Computed values

TaPtSi (Pnma, #62) / HSE12 / cell volume per atom: 15.0 Å³/atom
MoPt3Si5 (P3m1) / DFT (PBEsol) / cell volume per atom: 16.1 Å³/atom
AuZnAs (F$\bar{4}$3m, #216) / DFT (PBEsol) / cell volume per atom: 18.9 Å³/atom
ZnGeSe (P3m1, #156) / r2SCAN+SOC / cell volume per atom: 19.6 Å³/atom
Si (Ia-3), -3% uniaxial strain along [110] / HSE06 hybrid DFT / cell volume per atom: 17.8 Å³/atom; vs lab value: unstrained Si (Ia-3): volume 18.26 Å³/atom (diffraction)
RuRh8 (I4/mmm) / DFT (PBEsol) / cell volume per atom: 13.5 Å³/atom
Zr$_4$SnS$_{10}$ (C2/m, #12) / r2SCAN+D3(BJ) / cell volume per atom: 22.9 Å³/atom
Bi2YS4Cl (C2/m), at 1.5 GPa / PET-MAD-S 1.6 (machine-learned potential) / cell volume per atom: 23.9 Å³/atom
PtAu4Ag4 (I4/mmm) / r2SCAN meta-GGA / cell volume per atom: 17.1 Å³/atom
NaAgZnSnS$_4$ (I$\bar{4}$, #82), +2% biaxial strain in the (100) plane / HSE06 hybrid DFT / cell volume per atom: 24.2 Å³/atom
TiCo$_2$Ge (Pm$\bar{3}$m, #221) / r2SCAN meta-GGA / cell volume per atom: 12.5 Å³/atom
ordered Cd$_{0.2}$Zn$_{0.8}$S$_{0.4}$Se$_{0.6}$ (R3m, #160) / DFT (PBEsol) / cell volume per atom: 22.2 Å³/atom